Calculated properties

Ir24Ge2O3 (P-1); DFT (r2SCAN); formation energy per atom: -0.19 eV atom⁻¹
Au3Pd2Ba8 (C2/m, #12); r²SCAN+rVV10; formation energy per atom: -0.52 eV atom⁻¹
Na2PSe2S (C2/m, #12); r²SCAN+rVV10; formation energy per atom: -0.90 eV atom⁻¹
Al2Te3 (C2/m); r²SCAN+D4; formation energy per atom: -0.50 eV atom⁻¹; vs experiment: Al2Te3 (phase not stated): formation enthalpy -78 kcal/mol (298 K, combustion microbomb calorimetry)
Ca2SrN2 (C2/m, #12); DFT (r2SCAN); formation energy per atom: -0.84 eV atom⁻¹
BiAg2Cl2F3 (P-1, #2); hybrid DFT (HSE06); formation energy per atom: -1.50 eV atom⁻¹
copper indium sulfide (Cm, #8); hybrid DFT (HSE06); formation energy per atom: -0.60 eV atom⁻¹; vs experiment: CuInS2 (I-42d): formation enthalpy -221.7 kJ/mol, or -0.5744 eV/atom
GaCuSiTe4 (I-4, #82); hybrid DFT (HSE06); formation energy per atom: -0.28 eV atom⁻¹
Bi3SbS6 (R-3m); r²SCAN+rVV10; formation energy per atom: -0.38 eV atom⁻¹
Pd2Ca3 (R-3, #148); DFT (r2SCAN); formation energy per atom: -0.62 eV atom⁻¹
Sc2PbS4 (Cmcm, #63); DFT (r2SCAN); formation energy per atom: -1.75 eV atom⁻¹
Ag5Tl2O6 (P-31m, #162); DFT (r2SCAN); formation energy per atom: -0.38 eV atom⁻¹